Y3LuO6 (P3m1) by HSE06 → D$_{calc}$ 6.720 g/cm^3, mean nearest-neighbour (NN) spacing 2.252 Å, cell parameter a 3.628 Å, length of lattice vector c 11.65 Å, avg. 1NN shell distance (Y site) 2.328 Å
InAl (Pmmn) by PBEsol → D$_{calc}$ 5.498 g/cm^3, mean nearest-neighbour (NN) spacing 2.934 Å, cell parameter a 3.056 Å, b-axis length 3.867 Å, length of lattice vector c 7.247 Å, average of the 12 shortest interatomic distances from the Al site 3.062 Å
Zr$_2$Zn$_3$Al intermetallic (Pmm2, orthorhombic) by r2SCAN → D$_{calc}$ 6.517 g/cm^3, mean nearest-neighbour (NN) spacing 2.626 Å, cell parameter a 3.230 Å, b-axis length 4.303 Å, length of lattice vector c 7.434 Å, average of the 3 shortest interatomic distances from the Al site 2.495 Å
K3AuO (Pm-3m) by r2SCAN → D$_{calc}$ 3.836 g/cm^3, mean nearest-neighbour (NN) spacing 2.831 Å, cell parameter a 5.229 Å, average of the 2 shortest interatomic distances from the K site 2.614 Å; vs lab value: a = 5.24 Å (X-ray diffraction)
In$_2$Ga$_2$SbAs$_3$ (R3m, rhombohedral) by r2SCAN → D$_{calc}$ 5.470 g/cm^3, mean nearest-neighbour (NN) spacing 2.529 Å, cell parameter a 4.249 Å, length of lattice vector c 41.67 Å, average of the 4 shortest interatomic distances from the Sb site 2.674 Å
zinc-blende CdS (F-43m) by r2SCAN → D$_{calc}$ 4.725 g/cm^3, mean nearest-neighbour (NN) spacing 2.545 Å, cell parameter a 5.878 Å, average of the 4 shortest interatomic distances from the Cd site 2.545 Å; vs lab value: density 4.82 g/cm³ (cubic), a = 5.82 Å (zincblende, synthetic)
Mg$_3$O$_2$Se (Immm, orthorhombic) by r2SCAN → D$_{calc}$ 3.865 g/cm^3, mean nearest-neighbour (NN) spacing 2.166 Å, cell parameter a 3.228 Å, b-axis length 4.952 Å, length of lattice vector c 9.883 Å, average of the 6 shortest interatomic distances from the O site 2.290 Å
CaMg$_3$P$_2$N$_6$ (P1, triclinic) by r2SCAN → D$_{calc}$ 3.115 g/cm^3, mean nearest-neighbour (NN) spacing 1.801 Å, cell parameter a 4.826 Å, b-axis length 5.739 Å, length of lattice vector c 5.743 Å, average of the 4 shortest interatomic distances from the P site 1.658 Å
BaMg$_2$PAs (P3m1, trigonal) by r2SCAN → D$_{calc}$ 3.728 g/cm^3, mean nearest-neighbour (NN) spacing 2.776 Å, cell parameter a 4.421 Å, length of lattice vector c 7.679 Å, average of the 6 shortest interatomic distances from the Ba site 3.318 Å
VHf$_2$NbC$_4$ (vanadium hafnium niobium carbide) (Cmmm, orthorhombic) by r2SCAN → D$_{calc}$ 10.07 g/cm^3, mean nearest-neighbour (NN) spacing 2.223 Å, cell parameter a 6.354 Å, b-axis length 8.938 Å, length of lattice vector c 3.186 Å, average of the 6 shortest interatomic distances from the Hf site 2.245 Å
TiIrGeSi (Cmmm, orthorhombic) by r2SCAN → D$_{calc}$ 9.808 g/cm^3, mean nearest-neighbour (NN) spacing 2.606 Å, cell parameter a 6.258 Å, b-axis length 12.78 Å, length of lattice vector c 2.885 Å, average of the 13 shortest interatomic distances from the Ti site 2.825 Å
SrBiS$_2$Cl (C2/m, monoclinic) by r2SCAN → D$_{calc}$ 4.478 g/cm^3, mean nearest-neighbour (NN) spacing 2.734 Å, cell parameter a 13.98 Å, b-axis length 4.111 Å, length of lattice vector c 10.23 Å, angle between the a and c axes of the conventional cell 91.72 degrees
CSi$_3$ (P$\bar{4}$m2, tetragonal) by r2SCAN → D$_{calc}$ 2.719 g/cm^3, mean nearest-neighbour (NN) spacing 2.061 Å, cell parameter a 3.429 Å, length of lattice vector c 5.001 Å, average of the 4 shortest interatomic distances from the C site 1.992 Å
GaSbTe$_3$ (P2$_1$/m, monoclinic) by r2SCAN → D$_{calc}$ 5.834 g/cm^3, mean nearest-neighbour (NN) spacing 2.808 Å, cell parameter a 7.627 Å, b-axis length 4.086 Å, length of lattice vector c 10.62 Å, angle between the a and c axes of the conventional cell 98.99 degrees
ScAl3Ga2N6 (P3m1) by HSE06 → D$_{calc}$ 4.261 g/cm^3, mean nearest-neighbour (NN) spacing 1.917 Å, cell parameter a 3.189 Å, length of lattice vector c 15.46 Å, average of the 4 shortest interatomic distances from the Al site 1.916 Å
MoRh$_3$Al$_2$ intermetallic (P4/mmm, tetragonal) by r2SCAN → D$_{calc}$ 9.318 g/cm^3, mean nearest-neighbour (NN) spacing 2.585 Å, cell parameter a 2.868 Å, length of lattice vector c 9.937 Å, average of the 8 shortest interatomic distances from the Rh site 2.621 Å
MoWS$_6$ (molybdenum tungsten sulfide) (P4/n, tetragonal) by HSE06 → D$_{calc}$ 3.666 g/cm^3, mean nearest-neighbour (NN) spacing 2.137 Å, cell parameter a 5.758 Å, length of lattice vector c 12.90 Å, avg. 1NN shell distance (S site) 2.226 Å
Sr$_3$Y$_2$O$_6$ (strontium yttrium oxide) (I4/mmm, tetragonal) by r2SCAN → D$_{calc}$ 4.744 g/cm^3, mean nearest-neighbour (NN) spacing 2.230 Å, cell parameter a 4.294 Å, length of lattice vector c 20.37 Å, average of the 5 shortest interatomic distances from the Y site 2.172 Å
Sr2NaO2Br (R-3m) by r2SCAN → D$_{calc}$ 3.623 g/cm^3, mean nearest-neighbour (NN) spacing 2.426 Å, cell parameter a 3.927 Å, length of lattice vector c 31.94 Å, average of the 2 shortest interatomic distances from the Na site 2.157 Å
chalcopyrite silver gallium telluride by r2SCAN → D$_{calc}$ 5.852 g/cm^3, mean nearest-neighbour (NN) spacing 2.679 Å, cell parameter a 6.364 Å, length of lattice vector c 12.13 Å, average of the 4 shortest interatomic distances from the Te site 2.715 Å; vs lab value: density 6.05 g/cm³ (chalcopyrite, X-ray), a = 6.283, c = 11.94 Å (chalcopyrite)
LuC$_8$ (lutetium carbide) (P6/mmm, hexagonal) by r2SCAN → D$_{calc}$ 5.022 g/cm^3, mean nearest-neighbour (NN) spacing 1.552 Å, cell parameter a 4.999 Å, length of lattice vector c 4.141 Å, average of the 12 shortest interatomic distances from the Lu site 2.532 Å
Sr$_2$As$_2$O$_2$S$_3$ (C2/m, monoclinic) by HSE06 → D$_{calc}$ 4.103 g/cm^3, mean nearest-neighbour (NN) spacing 2.187 Å, cell parameter a 12.91 Å, b-axis length 3.770 Å, length of lattice vector c 9.386 Å, angle between the a and c axes of the conventional cell 126.6 degrees
SbAlB$_2$P$_4$ (Pm, monoclinic) by r2SCAN → D$_{calc}$ 3.654 g/cm^3, mean nearest-neighbour (NN) spacing 2.106 Å, cell parameter a 5.950 Å, b-axis length 3.477 Å, length of lattice vector c 6.969 Å, angle between the a and c axes of the conventional cell 112.0 degrees
Sc$_2$HfN (scandium hafnium nitride) (Immm, orthorhombic) by r2SCAN → D$_{calc}$ 6.469 g/cm^3, mean nearest-neighbour (NN) spacing 2.217 Å, cell parameter a 3.303 Å, b-axis length 4.379 Å, length of lattice vector c 10.02 Å, average of the 2 shortest interatomic distances from the Hf site 2.189 Å
La$_2$Cu$_2$GeZn (P$\bar{6}$m2, hexagonal) by r2SCAN → D$_{calc}$ 6.764 g/cm^3, mean nearest-neighbour (NN) spacing 2.722 Å, cell parameter a 4.286 Å, length of lattice vector c 8.378 Å, average of the 3 shortest interatomic distances from the Zn site 2.474 Å
CsLiTe (cesium lithium telluride) (P4/nmm, tetragonal) by PBEsol → D$_{calc}$ 4.354 g/cm^3, mean nearest-neighbour (NN) spacing 3.165 Å, cell parameter a 4.991 Å, length of lattice vector c 8.188 Å, average of the 9 shortest interatomic distances from the Cs site 3.776 Å
MnPt$_2$Ga intermetallic (Fm$\bar{3}$m, cubic) by r2SCAN → D$_{calc}$ 14.45 g/cm^3, mean nearest-neighbour (NN) spacing 2.679 Å, cell parameter a 6.186 Å, average of the 8 shortest interatomic distances from the Pt site 2.679 Å; vs lab value: a = 6.16 Å (L21, 298 K)
ZrNb$_3$C$_4$ (zirconium niobium carbide) (Pm$\bar{3}$m, cubic) by PBEsol → D$_{calc}$ 7.616 g/cm^3, mean nearest-neighbour (NN) spacing 2.250 Å, cell parameter a 4.500 Å, average of the 6 shortest interatomic distances from the Nb site 2.250 Å
Ga4B3P7 (R3m) by r2SCAN → D$_{calc}$ 3.799 g/cm^3, mean nearest-neighbour (NN) spacing 2.113 Å, cell parameter a 3.581 Å, length of lattice vector c 62.35 Å, avg. 1NN shell distance (P site) 2.181 Å
CsRb$_3$N$_6$I$_2$ (P4, tetragonal) by r2SCAN → D$_{calc}$ 3.642 g/cm^3, mean nearest-neighbour (NN) spacing 2.274 Å, cell parameter a 6.361 Å, length of lattice vector c 8.195 Å, average distance between Rb and its 4 nearest neighbours 3.126 Å, average distance between Cs and its 4 nearest neighbours 3.243 Å
Al$_6$PAs$_4$Sb (P3m1, trigonal) by r2SCAN → D$_{calc}$ 3.619 g/cm^3, mean nearest-neighbour (NN) spacing 2.459 Å, cell parameter a 4.037 Å, length of lattice vector c 19.97 Å, average of the 4 shortest interatomic distances from the Al site 2.482 Å
ScBr3 (Pm-3m) by r2SCAN → D$_{calc}$ 3.219 g/cm^3, mean nearest-neighbour (NN) spacing 2.638 Å, cell parameter a 5.276 Å, average of the 2 shortest interatomic distances from the Br site 2.638 Å; vs lab value: ScBr3 (R-3): density 3.914 g/cm³